DFT results

When a Nb dopant on a Hf site in hafnium titanium nitride HfTi2N3 in I4/mmm, no. 139 (1 in every 5 substituted) is calculated with MACE-MPA-0 (machine-learned potential), the substitutional energy is 1.7 eV.
When the (1 0 0) surface plane of tungsten hafnium oxide WHfO4 in Pmn2_1, no. 31 (6.1 Å thick layer) is calculated with DFT (PBE), the surface energy γ is 0.9 J/m2.
When the palladium selenide PdSe2 in Pa-3, no. 205 is calculated with DFT (PBEsol), the volume is 19 Å^3/atom. In experiments on PdSe2 (Pbca), the volume is 21.20 Å³/atom (diffraction).
When a neutral Cu vacancy (site 3 of 3) in AgCu7O4 in R-3m (24-atom cell, from the pure elements) is calculated with r2SCAN meta-GGA, the formation energy E_f is 0.8 eV.
We ran PET-OMAD-S (machine-learned potential) on the gallium aluminum phosphide Ga5AlP6 in P1, no. 1 and found that its volume is 20 Å^3/atom.
When a C dopant on a N site in InAlNSb in R3m, no. 160 (1 in every 7 substituted) is calculated with DFT (PBE) (remark: doubtful), the density of states within about 0.4 eV of the Fermi energy is 0.219 states/eV per atom.
We ran vdW-DF on a neutral vacant Cl site in KO3Cl phase II (45-site supercell) and found that its net spin magnetic moment per cell is 1 Bohr magnetons and its largest on-site spin moment is 0.377 Bohr magnetons.
When the (1 1 0) surface plane of rocksalt TiN (4.5 Å thick layer) is calculated with DFT (PBEsol) (remark: doubtful: it includes the strain energy of another functional's geometry), the surface energy γ is 3.3 J/m2.
We ran DFT-LDA on the scandium gallium aluminum nitride ScGa2Al3N6 in C2/m, no. 12 and found that its volume is 9 Å^3/atom.
When the (10-10) surface of Ce2ZrO6 in P-3m1 (13.2 Å film) is calculated with DFT (PBEsol) (remark: doubtful: it includes the strain energy of another functional's geometry), the surface energy γ is 1.4 J/m2.
We ran rVV10 on a neutral vacant Se site (next to 3 Ta) in TaWS2Se2 in P3m1, no. 156 (relative to the pure elements, supercell of 24 atoms) and found that its formation energy E_f is 2.2 eV.
When a Sb dopant on a Ti site in lead zirconium titanium oxide Pb2ZrTiO6 in P4mm, no. 99 (1 in every 4 substituted) is calculated with DFT (PBEsol), the lattice constant a is 4.036 Å, the c lattice constant is 8.311 Å, the mean shortest interatomic distance from the doping site is 1.930 Å and the change in average atomic volume is 0.841 %.
When the (11-20) surface plane of rubidium lithium iron fluoride Rb2LiFeF6 in P-3m1, no. 164 (6.1 Å thick layer) is calculated with DFT (PBEsol), the largest on-site spin moment is 4.095 Bohr magnetons.
When the (111) surface of L12 LaPd3 in Pm-3m (7.2 Å film) is calculated with DFT (PBEsol), the average nearest-neighbor distance is 2.865 Å, the geometric slab thickness excluding atomic radii is 5.087 Å and the minimum atomic pair distance r_min is 2.845 Å.
When intermetallic FeCo2Ni2Pd3 in Pm, no. 6 is calculated with EAM (force field), the B0 is 165 GPa.
When a film, in (100) orientation, of palladium silicide PdSi (around 11 angstroms thick, outermost silicon swapped out for aluminum) is calculated with DFT (PBE), the average nearest-neighbor distance is 2.442 Å, the out-of-plane distance between the outermost atoms is 10.27 Å and the first-neighbor distance from a substitutional site to the film's host atoms is 2.475 Å.
When W2GeSi3 in Amm2, no. 38 is calculated with SevenNet-l3i5 (machine-learned potential), the lowest zone-centre optic mode frequency (negative when imaginary) is 64.47 cm^-1.
When a neutral vacant C site in Nb2CAs MAX phase in P6_3/mmc, no. 194 (relative to the pure elements, supercell of 32 atoms) is calculated with r2SCAN meta-GGA, the formation energy E_f is 2.0 eV.
We ran DFT (PBEsol) on a N dopant on an O site in O'3-NaNiO2 in C2/m, no. 12 (N doping level: 5.56%) and found that its lattice constant a is 5.292 Å, its lattice parameter b is 2.843 Å, its c lattice constant is 5.516 Å, its average of the 2 shortest interatomic distances from the doping site is 1.847 Å and its change in average atomic volume is -0.399 %.
When Hg substituting for Ga in LiAg2Ga in Fm-3m (1 in 8) is calculated with DFT-LDA, the density of states within about 0.4 eV of the Fermi energy is 0.268 states/eV per atom.
We ran revPBE on the (100) surface of GaAlS3 in C2/m (22.7 Å film) and found that its calculated Eg is 0.9 eV.
We ran revPBE+D3(BJ) on fluorite-type LaH2 in Fm-3m and found that its volume is 14 Å^3/atom. When it is measured, the volume is 15.17 Å³/atom (diffraction).
We ran MACE-MPA-0 (machine-learned potential) on a neutral Al-on-Ti antisite in intermetallic Ti2Al5 in R-3m, no. 166 (Ti-rich case, periodic cell with 28 atoms) and found that its formation energy E_f is -0.6 eV.
We ran RPBE on the (11-20) surface plane of magnesium mercury zinc telluride Mg2HgZn2Te5 in R3m, no. 160 (9.1 Å thick layer) and found that its calculated Eg (direct) is 1.851 eV.
When a neutral Mn vacancy in MnZnF4 in Cmmm (24-atom cell, from the pure elements) is calculated with DFT (PBE) (remark: doubtful), the formation energy E_f is 2.6 eV.
When a Sb dopant on a P site in antifluorite Ir2P (1 in every 8 substituted) is calculated with PET-OMAD-S (machine-learned potential), the substitutional energy is 2.6 eV.
When bcc Fe in Im-3m is calculated with DFT-LDA (remark: doubtful), the density of states within about 0.4 eV of the Fermi energy is 0.988 states/eV per atom.
When the (1 0 0) surface plane of In2AlP2As in Imm2, no. 44 (6.2 Å thick layer) is calculated with HSE06@PBE, the electron affinity χ is 4.4 eV.
We ran r2SCAN meta-GGA on a neutral vacant Zr site in zirconium titanium nitride Zr2TiN3 in P-3m1, no. 164 (relative to the pure elements, supercell of 24 atoms) (remark: doubtful: it includes the strain energy of another functional's geometry) and found that its formation energy E_f is 2.7 eV.
We ran MACE-MPA-0 (machine-learned potential) on a neutral P-on-Al antisite in zincblende AlP in F-43m, no. 216 (P-rich case, periodic cell with 54 atoms) and found that its formation energy E_f is 1.6 eV.
When Cs2Pb2Br5Cl in I4/mmm, no. 139 is calculated with MACE-MPA-0+D3(BJ) (machine-learned potential), the B0 is 22 GPa.
We ran HSE06@PBE on a Ge dopant on a B site in calcite-type AlBO3 (1 in every 8 substituted) and found that its calculated largest gap near EF is 4.006 eV, its calculated gap between the highest occupied and lowest unoccupied levels is 1.673 eV, its net spin magnetic moment per cell is 1 Bohr magnetons and its largest on-site spin moment is 0.260 Bohr magnetons.